First-principles data

Q: What does r2SCAN+rVV10 give for Y3AgSiSe7 [P63]?
A: The ΔH<sub>f</sub> is -1.52 eV/atom.

Q: What does r²SCAN give for the (010) surface of edgarbaileyite (Hg<sub>6</sub>O<sub>7</sub>Si<sub>2</sub>)?
A: The IP is 5.86 eV.

Q: What does RPBE against the same structure relaxed again give for Fe2P-type GePt<sub>2</sub> [P-62m] (compare: structure)?
A: The ΔE (RPBE) relative to the lower-lying structure in the trial report is 56 meV per atom.

Task: estimate the r²SCAN result for YBiO3 [R-3].
Answer: shear elastic modulus 29 GPa and Young's modulus 69 GPa

Task: estimate the optB86b-vdW result for Ba2N [P63mc].
Answer: mean atomic volume 33.8 Å³ per atom
Experiment gives Ba2N (R-3m) a volume of 35.03 Å³/atom (293 K, diffraction).

Q: What does r2SCANh give for cubic Ge<sub>53</sub>Ti [F-43m]?
A: The mean atomic volume is 22.8 Å³ per atom.

Task: estimate the r²SCAN result for Zr2Ni3Si [P63/mmc].
Answer: ΔH<sub>f</sub> -0.64 eV/atom

Q: What does r²SCAN give for triclinic Na<sub>13</sub>Nb<sub>4</sub>O<sub>17</sub> [P-1]?
A: The density is 3.82 g/cc and the cohesive energy is 4.94 eV/atom.

Q: What does r²SCAN give for Sr3B2N4 [Cmmm]?
A: The magnetic moment per atom is 0.00 μB per atom.

Task: estimate the r2SCAN+rVV10 result for the (101) surface of tetragonal AgKLiS<sub>4</sub>Sb [P-42<sub>1</sub>m].
Answer: E<sub>surf</sub> 0.37 J/m^2

Q: What does HSE06 give for tetragonal Ba<sub>2</sub>MgO<sub>7</sub>Si<sub>2</sub> [P-42<sub>1</sub>m]?
A: The calculated E<sub>g</sub>^dir is 6.37 eV, the density is 4.24 g/cc and the energy above the convex hull of competing phases is -20 meV per atom.
When Ba2MgO7Si2 (phase not stated) is measured, the density is 4.26 g/cm³ (Eu-doped).

Task: estimate the r2SCAN+rVV10 result for a neutral Te vacancy in Ca4LaAsTe4 [I4/m] (Te-rich).
Answer: formation energy 4.37 eV

Task: estimate the r²SCAN result for LaNb2O6 [C2/m].
Answer: magnetic moment per atom 0.00 μB per atom

Q: What does r²SCAN give for triclinic KLi<sub>3</sub>Mg<sub>4</sub>O<sub>48</sub>Si<sub>16</sub>V<sub>4</sub> [P-1]?
A: The magnetic moment per atom is 0.00 μB per atom.

Q: What does r²SCAN give for rhombohedral Al<sub>6</sub>Cu<sub>7</sub>Rh [R3m]?
A: The mean atomic volume is 12.7 Å³ per atom.

Task: estimate the r²SCAN result for In4Nb7Mo5O24 [P21/m].
Answer: density 5.44 g/cc, energy above the convex hull of competing phases 127 meV per atom, cohesive energy 5.95 eV/atom and DOS at E<sub>F</sub> 0.11 per eV per atom

Task: estimate the r²SCAN result for the (031) surface of orthorhombic O<sub>5</sub>PaV [Pbcm].
Answer: E<sub>surf</sub> 0.68 J/m^2

Q: What does r²SCAN give for trigonal Hf<sub>2</sub>LiN<sub>3</sub> [P-3m1]?
A: The ΔH<sub>f</sub> is -1.72 eV/atom.

Q: What does r2SCAN+rVV10 give for NaAg [Fm-3m]?
A: The magnetic moment per atom is 0.00 μB per atom.

Q: What does r²SCAN give for the (001) surface of tetragonal Ge<sub>7</sub>Ir<sub>8</sub>SiSr<sub>3</sub> [P4mm]?
A: The E<sub>surf</sub> is 0.44 J/m^2.

Q: What does HSE06 give for monoclinic Th(CO<sub>3</sub>)(OH)<sub>2</sub> [P2<sub>1</sub>]?
A: The calculated E<sub>g</sub>^dir is 6.66 eV.

Task: estimate the r²SCAN result for the (112) surface of Y2Ge5 [Pmmn].
Answer: E<sub>surf</sub> 0.84 J/m^2

Q: What does r²SCAN give for Na3MgAlSnO6 [C2]?
A: The mean atomic volume is 10.7 Å³ per atom.

Task: estimate the r²SCAN result for hexagonal Al<sub>3</sub>IrZr<sub>2</sub> [P6<sub>3</sub>/mmc].
Answer: charge-current spin polarization P<sub>j</sub> (majority spin positive) 5 %, smallest unscreened plasma frequency for any polarisation direction 2.18 eV, ω<sub>p</sub> (maximum over directions) 4.40 eV, resistivity–MFP product 20.2 10⁻¹⁶ Ω m², resistivity times electron mean free path along the axis where the product is smallest 11.1 10⁻¹⁶ Ω m² and resistivity–mean free path product along the least favorable axis 34.1 10⁻¹⁶ Ω m²

Task: estimate the r²SCAN result for trigonal NiSb<sub>3</sub>Y<sub>3</sub> [P-3m1].
Answer: B<sub>0</sub> 72 GPa

Q: What does r²SCAN give for the (10-10) surface of Pt8GeB3 [P-3m1]?
A: The electron work function is 5.31 eV.

Q: What does r²SCAN give for rhombohedral F<sub>3</sub>O<sub>3</sub>TeTl<sub>3</sub> [R3m]?
A: The ΔH<sub>f</sub> is -1.51 eV/atom.

Q: What does r²SCAN give for TiMn6Ge6 [P6/mmm]?
A: The calculated band gap E<sub>g</sub> is 0.00 eV.

Task: estimate the r²SCAN result for the (21-30) surface of iodargyrite (AgI).
Answer: E<sub>surf</sub> 0.11 J/m^2

Q: What does r²SCAN give for rhombohedral AlInO<sub>2</sub> [R-3m]?
A: The mean atomic volume is 11.7 Å³ per atom.

Task: estimate the r2SCAN+rVV10 result for orthorhombic NiPtSiP2Se [Pca21, no. 29].
Answer: B<sub>0</sub> 155 GPa

Q: What does r2SCAN+U, at 300 K with vibrations give for kusachiite (Bi<sub>2</sub>CuO<sub>4</sub>)?
A: The finite-temperature volume V at 300 K (r²SCAN+U, vibrations included) is 15.25 Å³ per atom.
When Bi2CuO4 (P4/ncc) is measured, the volume is 14.96 Å³/atom (30 K, diffraction).